* In2Mg3Ti3 (Amm2, no. 38): PET-OMat-S (machine-learned potential) volume 19.9 Å³/atom
* MgPd5 (P-62m, no. 189): DFT-r2SCAN volume 15.1 Å³/atom
* NiAs-type NbS (P63/mmc), -3% biaxial strain in the (10-10) plane: DFT-PBEsol volume 14.7 Å³/atom [lab value: unstrained NbS (P63/mmc): volume 15.42 Å³/atom (diffraction)]
* Au2InSb (R-3m, no. 166): DFT-r2SCAN volume 22.9 Å³/atom
* Al2LaMgPt2 (P-3m1, no. 164): mBEEF volume 19.5 Å³/atom
* Cs2NaNbSe4 (I-42m, no. 121): DFT-PBEsol volume 33.8 Å³/atom
* Al5AsSb4 (Imm2, no. 44): DFT-PBEsol volume 27.9 Å³/atom
* α-germanium monotelluride, -2.4% isotropic strain within the (10-10) plane: DFT-PBEsol volume 25.8 Å³/atom [lab value: unstrained GeTe (Fm-3m): volume 27.27 Å³/atom (diffraction)]
* CdF6RbSc (P312, no. 149): r2SCANh volume 18.7 Å³/atom
* orthorhombic PtSi (Pnma), -1.5% biaxial strain in the (100) plane: mBEEF volume 14.4 Å³/atom [lab value: unstrained PtSi (Pnma): volume 14.95 Å³/atom (diffraction)]
* Bi2BrClMg2S4 (Cm, no. 8): DFT-r2SCAN volume 23.6 Å³/atom
* Nb7Au (P4/mmm): SG4 volume 17.4 Å³/atom
* ClCs2H3Pd (Amm2, no. 38): DFT-r2SCAN volume 25.0 Å³/atom
* CsFrIn2S4 (C2, no. 5): DFT-r2SCAN volume 35.9 Å³/atom
* N4Sc2SnZn (I-4, no. 82): DFT (LDA) volume 13.5 Å³/atom
* NiYZn4 (R3m, no. 160): DFT-PBEsol volume 15.3 Å³/atom